DFT results

Crystal  Symmetry  System  Functional  Remark  Calculated band-gap energy [eV]  measured
Si5Ge3  Cm  -  DFT-PBEsol  -  0.28  -
GeC  P42/mnm  -  B1WC  -  3.06  -
Cd2PbS3  No. 44  uniaxial strain ∥ [001]: +1.5%  HISS  -  2.66  -
Na2S  No. 62  -  DFT-r2SCAN  -  2.90  -
RbKTl2Ag4Te4  C2/m  -  DFT-HSE06  -  1.14  -
Ca5As7P  No. 8  -  DFT-PBEsol  -  0.59  -
MoNbW8  No. 2  (001) in-plane biaxial strain of -3%  DFT-PBEsol  -  0.00  -
Zn4RbP3  No. 166  -  DFT-r2SCAN  -  0.70  -
InLuK2O4  No. 10  -  r²SCANh  -  3.94  -
NbAs2  C2/m  -1.5% biaxial strain in the (100) plane  N12  -  0.00  unstrained NbAs2 (C2/m): band gap 0 eV (a metal, no gap)
AuGa5Te8  P-42m  -  ωB97X  -  4.97  -
Co5PtCu6  P-62m  -  DFT-HSE06  -  0.00  -
Mn3MgSTe3  No. 38  -  DFT-HSE06  not the ground state  1.67  -
TiAl3-type InPd3  -  (110) in-plane biaxial strain of +2%  DFT-PBEsol  -  0.00  -
TiMnRhGe  F-43m  -  PBEsol+SOC  -  0.15  -
Mg2Cd2ZnTe5  R3m  +3.38% shear strain between [0001] and [1-100]  DFT-HSE06  -  2.02  -